First-principles data

Formula, Symmetry, Case, experimental value, Method, Result
pyrite-type O2Ru, -, "P_O defect, 1 in 32", -, r2SCAN meta-GGA, unit-cell parameter a 4.873 Å; average distance from the impurity site to the 3 nearest atoms 2.022 Å; change in average atomic volume 2.165 %
Cu2HgS2SnTe2, Fmm2, -, -, r2SCAN meta-GGA, unit-cell parameter a 8.379 Å; lattice constant b 8.393 Å; c-axis lattice parameter 11.66 Å
S2Si, P4_2/nmc, -, "S2Si (orthorhombic, Ibam): density = 2.02 g/cm³", r²SCAN+D3(BJ), unit-cell parameter a 3.355 Å; c-axis lattice parameter 11.03 Å; theoretical density 2.465 g/cm³; mean nearest-neighbor separation 2.145 Å; mean bond length at the Si site for 4-fold coordination 2.145 Å
Hf2NTaTi, P4/mmm, -, -, r2SCAN meta-GGA, unit-cell parameter a 4.475 Å; c-axis lattice parameter 4.111 Å
AuPd4Sn, Pm, -, -, DFT (PBEsol), unit-cell parameter a 2.998 Å; lattice constant b 4.547 Å; c-axis lattice parameter 7.121 Å; theoretical density 12.97 g/cm³; mean nearest-neighbor separation 2.731 Å; mean bond length at the Pd site for 12-fold coordination 2.826 Å
InLaMgSr, P4mm, -, -, r2SCAN meta-GGA, unit-cell parameter a 4.047 Å; c-axis lattice parameter 8.106 Å; theoretical density 4.574 g/cm³; mean nearest-neighbor separation 3.454 Å; closest atom–atom distance 3.398 Å
Se3Ta, P2_1/m, -, "a = 9.822, b = 3.495 Å (monoclinic layered Se3Ta, single crystal, 298 K, single-crystal XRD, on the paper's own axes)", r²SCAN+D3(BJ), unit-cell parameter a 9.880 Å; lattice constant b 3.506 Å; c-axis lattice parameter 10.48 Å; theoretical density 7.975 g/cm³; mean nearest-neighbor separation 2.620 Å; lattice angle β of the conventional cell 106.5 deg
Cu2HgIn2S5, P1, "Zn_In defect (site 1 of 2), 1 in 8", -, r2SCAN meta-GGA, unit-cell parameter a 3.933 Å; lattice constant b 5.577 Å; c-axis lattice parameter 10.50 Å; average distance from the impurity site to the 4 nearest atoms 2.355 Å; change in average atomic volume -1.515 %
rock-salt GaN, Fm-3m, "Hf_Ga defect, 1 in 27", -, r2SCAN meta-GGA, unit-cell parameter a 4.247 Å; average distance from the impurity site to the 6 nearest atoms 2.168 Å; change in average atomic volume 2.125 %
PuTe, Fm-3m, -, a = 6.183 Å (NaCl type), DFT (PBEsol), unit-cell parameter a 6.172 Å
N4NbTiZr2, P-6m2, -, -, r2SCAN meta-GGA, unit-cell parameter a 3.066 Å; c-axis lattice parameter 10.85 Å
As2GaIn6P5, Cm, "Sb_As defect (site 1 of 2), 1 in 6", -, r2SCAN meta-GGA, unit-cell parameter a 7.250 Å; lattice constant b 4.186 Å; c-axis lattice parameter 24.12 Å; average distance from the impurity site to the 4 nearest atoms 2.747 Å; change in average atomic volume 1.095 %